Calculated properties

HSE06 gives TlSbF6 (space group C2/m) (+1% biaxial strain in the (001) plane) a calculated minimum direct band gap of 5.539 eV.
r2SCAN0 predicts that SnMgN2 (space group Cm, no. 8) (lattice fixed to that of MgGeN2) has a calculated minimum direct band gap of 3.301 eV. When unstrained SnMgN2 (alloy, Fm-3m) is measured, the band gap is 2.3 eV.
optB88-vdW gives beta-InSe (uniaxial strain ∥ [1-100]: +2%) (remark: doubtful: the gap is so narrow that the bands may be crossed or inverted) a calculated minimum direct band gap of 0.046 eV. In the lab, unstrained InSe (P63/mmc) shows a band gap of 1.27 eV (300 K, optical absorption).
HSE06 predicts that CdMgSi2P4 (space group I-4, no. 82) has a calculated minimum direct band gap of 2.128 eV.
HSE06 predicts that trigonal AgC2N3 (space group P3121) (+1% uniaxial strain along [1-100]) has a calculated minimum direct band gap of 4.711 eV.
rev-vdW-DF2 gives Mg2Zn5STe6 (space group R3m) (on the lattice of Cd2Zn5STe6) a calculated minimum direct band gap of 0.670 eV.
r²SCAN predicts that CaGeO3 (space group Cmcm, no. 63) has a calculated minimum direct band gap of 3.460 eV.
HSE06+D3 predicts that AuC2N3 (space group Cmcm, no. 63) (biaxially strained by +2.4% in the (001) plane) has a calculated minimum direct band gap of 3.961 eV, an E(ε) − E(0) of 0.260 meV atom⁻¹ and a mean in-plane stress σ∥ (positive = tensile) of 0.369 GPa.
HSE06 gives AgScBa2O4 (space group P4/mmm, no. 123) a calculated minimum direct band gap of 3.361 eV.
RS-DDH predicts that α-Ga2O3 (space group R-3c) (+3% uniaxial strain along [1-100]) has a calculated minimum direct band gap of 5.337 eV. Experimentally, unstrained Ga2O3 (corundum, R-3c) has a smallest direct gap of 5.32 eV.
HSE06 gives wurtzite BeO (space group P63mc, no. 186) (under uniaxial strain of +3.6% in the [1-100] direction, other dimensions fixed) a calculated minimum direct band gap of 9.085 eV. When unstrained BeO (P63mc) is measured, the band gap is 10.6 eV.
MN15-L gives Li3Cl2At (space group Imm2) (+2.4% biaxial strain in the (001) plane) a calculated minimum direct band gap of 3.442 eV.
PBEsol gives Ga2SiTe (space group I-42d, no. 122) (under uniaxial strain of +2% in the [001] direction, other dimensions fixed) a calculated minimum direct band gap of 0.773 eV.
HISS predicts that CaGe2O5 (space group P-1) (+1% biaxial strain in the (100) plane) has a calculated minimum direct band gap of 5.798 eV, an E(ε) − E(0) of 2.263 meV atom⁻¹ and a mean in-plane stress σ∥ (positive = tensile) of 3.185 GPa.
ωB97X gives GaHgSbTe (space group R3m, no. 160) a calculated minimum direct band gap of 3.890 eV.
B3LYP predicts that Ba6Se3TeS2 (space group C2/m, no. 12) (biaxially strained by -1% in the (001) plane) has a calculated minimum direct band gap of 3.094 eV.
LDA gives Li2LaAlO4 (space group I-42m) a calculated minimum direct band gap of 4.724 eV.
GW (G0W0@HSE06) predicts that SrClI (space group P4/nmm, no. 129) (lattice fixed to that of SrBrI) has a calculated minimum direct band gap of 6.077 eV.
N12-SX predicts that CdLiKTe2 (space group I-4m2, no. 119) (lattice fixed to that of KLiMgTe2) has a calculated minimum direct band gap of 2.270 eV.
HSE12 gives Li2MgSiSSe3 (space group Cm, no. 8) a calculated minimum direct band gap of 3.899 eV.
HSE06 predicts that CdHgSeTe (space group I212121, no. 24) has a calculated minimum direct band gap of 0.562 eV.
HSE06 predicts that La2LuAlO6 (space group P21/c) has a calculated minimum direct band gap of 6.215 eV.
LDA predicts that Al3InP3As (space group Pm, no. 6) has a calculated minimum direct band gap of 1.580 eV.
HSE06 gives AlInMgSe4 (space group I-4, no. 82) (biaxially strained by +0.5% in the (110) plane) a calculated minimum direct band gap of 2.841 eV.
HSE06 gives Cd3ZnS4 (space group Amm2) a calculated minimum direct band gap of 2.287 eV.
MGGAC predicts that GeSi7 (space group P-4m2, no. 115) has a calculated minimum direct band gap of 1.320 eV.
HSE06+D3(BJ) gives TiZrHfS6 (space group Cm, no. 8) (uniaxial strain ∥ [010]: +1.2%) a calculated minimum direct band gap of 1.371 eV.
HSE06 predicts that RbHS (space group Cmcm, no. 63) has a calculated minimum direct band gap of 4.145 eV.
HSE06 gives Zn3CdO4 (space group Amm2, no. 38) (lattice fixed to that of MgZn3O4) a calculated minimum direct band gap of 1.995 eV. Experiment gives Zn3CdO4 (alloy, P63mc) a band gap of 2.46 eV (film, near-band-edge luminescence).
PBEsol gives Al3GaN4 (space group R3m, no. 160) (biaxially strained by -1% in the (0001) plane) a calculated minimum direct band gap of 3.137 eV. In experiments on Al3GaN4 (alloy, P63mc), the band gap is 5.2 eV (film, doped, 295 K, photoluminescence).
HISS gives cubic spinel Ge3N4 a calculated minimum direct band gap of 4.106 eV.
DD-r2SCANH gives Sn2BeMgP2As2 (space group P1, no. 1) (biaxially strained by +3% in the (001) plane) a calculated minimum direct band gap of 1.422 eV.